Compound & Space group & Case & Theory & Remark & Theoretical band-gap energy [eV] & expt. \\
\hline
Sb$_{8}$Te$_{9}$ & R$\bar{3}$m, rhombohedral & - & r²SCAN & - & 0.0 & - \\
ReNa$_{3}$N$_{3}$ & P2$_{1}$/c, monoclinic & - & an optimally tuned hybrid with spin-orbit coupling & - & 3.5 & - \\
Cd$_{2}$BaO$_{3}$ & Pmmn, orthorhombic & - & DD-r2SCANH with spin-orbit coupling & - & 2.4 & - \\
NiCaAs$_{2}$ & Cmcm, orthorhombic & - & r²SCAN & - & 0.0 & - \\
In$_{16}$ZnSr$_{15}$O$_{40}$ & P1, triclinic & - & r2SCANh & - & 2.1 & - \\
RbPt10Ge4 & P4/mmm & no spin & r²SCAN & - & 0.0 & - \\
Y$_{4}$TeS$_{3}$ & P6$_{3}$/mmc, hexagonal & - & r²SCAN & - & 0.0 & - \\
V$_{2}$GdO$_{4}$ & Pnma, orthorhombic & - & HSE & - & 1.6 & - \\
pyrargyrite silver thioantimonite & R3c, rhombohedral & - & DD-RSH-CAM with spin-orbit coupling & - & 1.7 & optical gap = 1.93 eV (pyrargite, single crystal, 300 K, absorption edge) \\
Ti$_{5}$Sr$_{4}$BaO$_{15}$ & P4/mmm, tetragonal & - & HSE & - & 3.3 & Ba0.2Sr0.8TiO3 (alloy, Pm-3m): smallest direct gap = 3.63 eV (film, optical transmission) \\
TiSi29N40 & Pm & - & HSE & - & 4.0 & - \\
Bi$_{4}$Te$_{5}$S & Cm, monoclinic & - & HSE & without spin-orbit coupling & 0.8 & - \\
Mg8FeIr7F48 & R-3 & - & r²SCAN & - & 0.0 & - \\
AlBeLa$_{3}$S$_{7}$ & P6$_{3}$, hexagonal & - & HSE & - & 3.9 & - \\
ZrIn$_{2}$Se$_{3}$ & P2$_{1}$/m, monoclinic & - & r2SCAN+rVV10 & - & 0.2 & - \\
ZrSbSe & Immm & - & HSE & - & 0.0 & - \\
Li2TiTeO6 & Pnn2 & - & HSE & - & 4.2 & band gap = 3.67 eV \\
Ti$_{6}$Ba$_{2}$O$_{13}$ & C2/m, monoclinic & - & r2SCAN+U & - & 0.8 & - \\
farringtonite-type Co3(PO4)2 & P21/c & - & HSE & - & 4.7 & - \\
CuGeON & Pmc21 & - & r2SCANh & - & 2.0 & - \\
Al$_{3}$AuTa$_{2}$ & P6$_{3}$/mmc, hexagonal & - & r²SCAN & - & 0.0 & - \\
SnInSe & R$\bar{3}$m, rhombohedral & - & r2SCAN+rVV10 & - & 0.0 & - \\
dysprosium oxysulfate & C2/c, monoclinic & - & HSE & 4f levels left out & 7.1 & - \\
lanthanum rhodate & Pnma, orthorhombic & - & DD-RSH-CAM with spin-orbit coupling & - & 2.6 & band gap = 1.35 eV \\
Sr3Hf2O7 & Ccce & - & an optimally tuned hybrid with spin-orbit coupling & - & 6.5 & - \\
Au$_{3}$Ca$_{2}$ & Immm, orthorhombic & - & r²SCAN & - & 0.0 & - \\
CdO & Pm-3m & - & HSE06 with spin-orbit coupling & - & 0.0 & CdO (Fm-3m): optical gap = 2.29 eV (polycrystal, direct, Burstein-shifted, electron concentration 0.9 to 1.6e20 cm-3, photocurrent quantum yield spectra) \\
defect chalcopyrite zinc indium selenide & - & - & G0W0 with spin-orbit coupling & - & 2.1 & band gap = 1.82 eV (defect chalcopyrite, 298 K) \\
zinc hexafluorostannate & R$\bar{3}$, rhombohedral & - & HSE & - & 6.4 & - \\
Tm$_{2}$PbS$_{4}$ & Pnma, orthorhombic & - & HSE & 4f levels left out & 3.1 & - \\
ZnHg$_{7}$Mg$_{8}$Si$_{16}$As$_{32}$ & I$\bar{4}$, tetragonal & - & r2SCANh & - & 1.7 & - \\
Cd$_{16}$Bi$_{7}$YSb$_{8}$O$_{48}$ & R3, rhombohedral & - & r2SCANh & - & 3.3 & - \\